{"formula": "Pb2SeS", "sg": "R-3m", "xc": "G0W0 with spin-orbit coupling", "computed E_g [eV]": 0.32, "measured": "PbS0.5Se0.5 (alloy, Fm-3m): band gap = 0.33 eV (300 K)"}
{"formula": "Cu2GaAlS4", "sg": "I-4", "xc": "DFT-HSE06", "computed E_g [eV]": 2.61}
{"formula": "ZrSnTe4", "sg": "Cmc21", "xc": "HSE06+D3", "computed E_g [eV]": 0.43}
{"formula": "InSiTe3", "sg": "P-31m", "xc": "DD-r2SCANH with spin-orbit coupling", "computed E_g [eV]": 0.91}
{"formula": "ZrSe5", "sg": "Cmcm", "xc": "DFT-HSE06", "remark": "without spin-orbit coupling", "computed E_g [eV]": 0.00}
{"formula": "spinel ZnCo2S4", "xc": "TASK", "computed E_g [eV]": 1.02}
{"formula": "Mg2HgCdSe4", "sg": "I-42m", "xc": "DD-RSH-CAM with spin-orbit coupling", "computed E_g [eV]": 2.45}
{"formula": "BaCu8Mg2V6O26", "sg": "Pm", "xc": "r2SCAN+U", "computed E_g [eV]": 1.61}
{"formula": "Ta2Se", "sg": "P4/nmm", "xc": "r2SCAN+rVV10", "computed E_g [eV]": 0.00, "measured": "band gap = 0 eV (a metal, no gap)"}
{"formula": "SrSn3S4", "sg": "Pm", "xc": "DD-r2SCANH with spin-orbit coupling", "computed E_g [eV]": 1.16}
{"formula": "YZrSb", "sg": "I4/mmm", "xc": "DFT-r2SCAN", "computed E_g [eV]": 0.00}
{"formula": "Cu2ZnSiSe4", "sg": "Pmn21", "xc": "r2SCANh", "computed E_g [eV]": 1.62, "measured": "band gap = 2.2 eV (orthorhombic, wurtzite-derived)"}
{"formula": "GeNb2O6", "sg": "C2/c", "xc": "DFT-r2SCAN", "computed E_g [eV]": 2.11}
{"formula": "MgCd2Te3", "sg": "Imm2", "xc": "DD-r2SCANH with spin-orbit coupling", "computed E_g [eV]": 2.31}
{"formula": "CdGaON", "sg": "Pca21", "xc": "r2SCAN+D4", "computed E_g [eV]": 0.89}
{"formula": "Ga2SnTe", "sg": "I-42d", "xc": "DFT-HSE06", "computed E_g [eV]": 0.57}
{"formula": "CaZn2O3", "sg": "Cmc21", "xc": "DFT-HSE06", "computed E_g [eV]": 3.47}
{"formula": "Sc2Se2S", "sg": "C2/m", "xc": "DFT-r2SCAN", "computed E_g [eV]": 1.01}
{"formula": "Na2TlCl3", "sg": "Pmc21", "xc": "DFT-HSE06", "computed E_g [eV]": 4.14}
{"formula": "In3GaP4", "sg": "P-43m", "xc": "an optimally tuned hybrid with spin-orbit coupling", "computed E_g [eV]": 1.54, "measured": "In0.75Ga0.25P (P63mc): band gap = 1.6 eV (nanostructure, 10 K, photoluminescence assigned to band-to-band emission)"}
{"formula": "MnFeAs", "sg": "P-62m", "xc": "DFT-r2SCAN", "computed E_g [eV]": 0.00}
{"formula": "RuP4", "sg": "P21/c", "xc": "DFT-HSE06", "computed E_g [eV]": 1.47, "measured": "RuP4 (r, CdP4 type, P21/c): band gap = 0.38 eV (powder, 300 to 500 K, thermal gap, twice the resistivity activation energy, resistivity vs temperature)"}
{"formula": "Li2Ca2Si5O13", "sg": "P-1", "xc": "DD-r2SCANH", "computed E_g [eV]": 9.02}
{"formula": "CaMg3Si4O12", "sg": "C2", "xc": "DFT-HSE06", "computed E_g [eV]": 6.70}